HSE06 hybrid DFT predicts that orthorhombic Sc2 Si1 Zn3 [Fmmm, No. 69] has a volume of 17.1 Å3/atom. PET-OMat-S+D3(BJ) (machine-learned potential) gives monoclinic C14H18Au2Cl4N2 [C2/m, No. 12] (+0.75% biaxial strain in the (001) plane) a volume of 11.4 Å3/atom. Experiment gives unstrained C14H18Au2Cl4N2 (C2/m) a volume of 11.88 Å³/atom (298 K, diffraction).